How well do first-principles methods describe TlMnF4·H2O (C2/c)?

Volume. Calculations give 12.64 Å³/atom with r2SCAN+U. In the lab it is 12.66 Å³/atom (diffraction).